Calculated properties

vanadium copper germanide (VCu2Ge) (P4/mmm) by DFT (PBE) -> volume 13.1 Å³/atom
scandium indium nitride (Sc4InN5) (Immm), uniaxially strained by +1.2% along [001] by DFT-LDA -> volume 11.3 Å³/atom
alpha-germanium nitride, (0001) biaxial strain, ε = +2% by DFT (PBEsol) -> volume 12.8 Å³/atom
hafnium zirconium oxide (HfZr3O8) (Immm) by MACE-MPA-0 (machine-learned potential) -> volume 13.2 Å³/atom
Pb2ZrTiO6 (Fm-3m) by r2SCAN meta-GGA -> volume 13.2 Å³/atom
cesium rubidium tin fluoride (CsRbSnF6) (P3m1) by DFT-LDA -> volume 15.8 Å³/atom
CaAgPO4 (Cmcm) by MACE-MPA-0+D3(BJ) (machine-learned potential) -> volume 13.0 Å³/atom
platinum silicide (Fm-3m), at 12 GPa by DFT (PBEsol) -> volume 14.7 Å³/atom; vs experimental value: PtSi (Pnma) at ambient pressure: volume 14.79 Å³/atom (diffraction)